alpha-PbO2-type TiO2 by GFN1-xTB (tight binding) -> volume 9.2 Å³/atom; vs experiment: TiO2 (P42/mnm): volume = 10.38 Å³/atom (diffraction)
cubic MgZnAl4O8 (F-43m, cubic) by DFT-PBE -> hole mass (harmonic mean over directions) 1.087 m_e
trigonal Sn2GeTe3 (P-3m1, trigonal), +0.8% biaxial strain parallel to (10-10) by PET-OMat-S (machine-learned potential) -> volume 31.1 Å³/atom
tetragonal YbPd2Pb2 (I4/mmm, tetragonal) by DFT (r2SCAN) (remark: without LO-TO splitting) -> highest zone-center phonon frequency 164 cm-1
tetragonal InGaN2 (I-42d, tetragonal) by DFT-PBEsol -> formation energy -0.30 eV/atom
wurtzite GaAs (P63mc) by DFT-PBE (remark: without LO-TO splitting) -> highest zone-center phonon frequency 253 cm-1; vs experiment: GaAs (P63mc): highest zone-centre phonon = 267 cm⁻¹ (nanostructure, Raman scattering at room temperature)
monoclinic In6P5As (Pm, monoclinic) by DFT-PBEsol -> lattice constant a 7.239 Å, lattice constant b 4.184 Å, lattice constant c 10.24 Å, density 4.920 g/cm³, mean distance to the nearest neighbour 2.550 Å, β of the conventional cell 90.04 °
monoclinic In3Ga4AlAs8 (Pm, monoclinic) by PBE0 (remark: doubtful: the step to a band edge, which was taken from another method's bands, may not hold here) -> calculated smallest direct gap 1.282 eV
orthorhombic In6P2AsSb3 (Pmm2, orthorhombic) by DFT-PBEsol -> lattice constant a 4.413 Å, lattice constant b 4.414 Å, lattice constant c 18.65 Å, density 5.446 g/cm³, mean distance to the nearest neighbour 2.675 Å
tetragonal ZrHfC2 (P4/mmm, tetragonal), constrained to the ZrTiC2 lattice by PET-OMAD-S (machine-learned potential) -> elastic constant C44 128.7 GPa, Poisson's ratio (Hill average) 0.254, longitudinal speed of sound in a polycrystal 7.216 km/s, transverse speed of sound in a polycrystal 4.143 km/s, elastic Debye temperature 608.5 K
CaVAsO6 (Cm), +1% biaxial strain in the (001) plane, other dimensions held by hybrid DFT (HSE06) -> calculated smallest direct gap 3.918 eV
orthorhombic Na2Bi2O3Se (Imm2, orthorhombic) by DFT-PBE -> formation energy -1.11 eV/atom